| Formula | Symmetry | System | Functional | Formation energy from the elements [eV per atom] | lab value |
|---|---|---|---|---|---|
| K<sub>2</sub>AgCuF<sub>6</sub> | P2<sub>1</sub>/c, #14 | - | DFT-r2SCAN | -2.24 | - |
| Mn3Ru3SiAs2 | P-62m | - | DFT-r2SCAN | -0.52 | - |
| rhombohedral molybdenum diboride | - | - | DFT-r2SCAN | -0.45 | MoB2 (hexagonal, P6/mmm): formation enthalpy -96.2 kJ/mol (298 K) |
| ZnBe<sub>5</sub>O<sub>6</sub> | Pmn2<sub>1</sub>, #31 | - | DFT-r2SCAN | -2.71 | - |
| B2 rhodium aluminide | Pm-3m, #221 | - | DFT-r2SCAN | -1.17 | formation enthalpy -212.7 kJ/mol (powder, direct synthesis calorimetry) |
| Ra2P2PoS5 | P-1 | - | r²SCAN+D4 | -1.21 | - |
| AuBF4 | Ccc2 | - | DFT-r2SCAN | -2.20 | - |
| Co<sub>2</sub>O(SO<sub>4</sub>) | I4<sub>1</sub>/amd, #141 | - | r²SCAN+U+rVV10 | -1.40 | - |
| TiWB<sub>2</sub> | I4<sub>1</sub>md, #109 | - | DFT-r2SCAN | -0.81 | - |
| NbSe<sub>2</sub>Cl<sub>2</sub> | P-1, #2 | - | r²SCAN+rVV10 | -1.17 | - |
| Ir<sub>2</sub>MnGe | Fm-3m, #225 | - | DFT-r2SCAN | -0.31 | - |
| LaEuNi2O6 | Pmc21 | - | DFT-PBE | -1.99 | - |
| Na2LiAlF6 | P21/c | - | DFT-r2SCAN | -3.44 | - |
| rock-salt vanadium carbide | - | - | r²SCAN+rVV10 | -0.56 | formation enthalpy -105.1 kJ/mol (B1, 298 K) |
| CaMnSi<sub>2</sub> | Cmcm, #63 | - | DFT-r2SCAN | -0.43 | - |
| NaFe2OF5 | Imm2 | - | r²SCAN+U | -2.51 | - |
| Ni<sub>5</sub>Al<sub>3</sub> | R-3m, #166 | - | DFT-r2SCAN | -0.52 | - |
| Zr6Ta3Mo2C9 | I4/mmm | no spin | DFT-r2SCAN | -0.82 | - |
| V<sub>6</sub>Ir<sub>6</sub>Be<sub>2</sub>Ge<sub>5</sub> | P3m1, #156 | - | DFT-r2SCAN | -0.51 | - |
| Cs<sub>2</sub>CuFeF<sub>6</sub> | Fm-3m, #225 | - | r²SCAN+U | -2.53 | - |
| CuAc<sub>2</sub>O<sub>4</sub> | I4/mmm, #139 | - | r²SCAN+rVV10 | -2.90 | - |
| Zn<sub>2</sub>P<sub>2</sub>S<sub>6</sub> (zinc phosphorus trisulfide) | C2/m, #12 | - | HSEsol | -0.53 | - |
| nitronium nitrate (N2O5) | P63/mmc | - | r²SCAN+rVV10 | -0.18 | formation enthalpy -42 kJ/mol, or -0.0622 eV/atom (solid, 298 K) |
| Y<sub>2</sub>Nb<sub>3</sub>Si<sub>4</sub> | P2<sub>1</sub>/c, #14 | - | DFT-r2SCAN | -0.87 | - |